Calculated properties

Zr4SbC2As (P-6m2) was studied in HSE06, where its computed VBM–CBM gap equals 0.00 eV.
C₂SiTiW₂ (Cm) was studied in r2SCAN+D3(BJ), where its average volume per atom equals 12.0 Å3/atom.
rhombohedral lanthanum gallate (ε_[1-100] = +2.4%, uniaxial) was studied in r2SCAN, where its average volume per atom equals 11.9 Å3/atom. As measured, unstrained LaGaO3 (R-3c) has a volume of 11.91 Å³/atom (diffraction).
Within WC, lithium thioindate (P-3m1) is found to have an electron band mass of 0.39 m_e.
Within PBEsol, BiInO₄ (Cmmm) (biaxial ε∥ = +1.5%, (001) plane) is found to have a softest optical mode frequency at q = 0 (negative if unstable) of 73.12 cm⁻¹.
Within PBEsol, Ag₃CaGa (I4mm) is found to have a ρ × λ parallel to the c axis of 11.77 10⁻¹⁶ Ω m².
Within HSE06, AlBGa₂Sb₄ (P-42m) is found to have a computed smallest valence-to-conduction band gap at the same k-point of 0.878 eV and a mh* (harmonic average over directions) of 0.136 m_e.
Ti3NbCN3 (Pmm2) (on the lattice of Ti3VCN3) was studied in PBEsol, where its dimensionless electron–phonon coupling λel-ph equals 0.597 and its 300 K electron mean free path equals 5.234 nm.
BaGaPO (P3m1) was studied in r2SCAN, where its mh* (harmonic average over directions) equals 0.258 m_e.
LiNbRhTl (F-43m) was studied in r2SCAN, where its electron band mass equals 0.36 m_e.
Within LDA, bismuth disulfide (C2/m) is found to have a computed VBM–CBM gap of 0.92 eV. Measurements on it find an optical gap of 1.1 eV (at an unstated temperature, by UV-Vis-NIR spectroscopy).
AlPd₃ (Immm) was studied in PBEsol, where its average volume per atom equals 14.3 Å3/atom.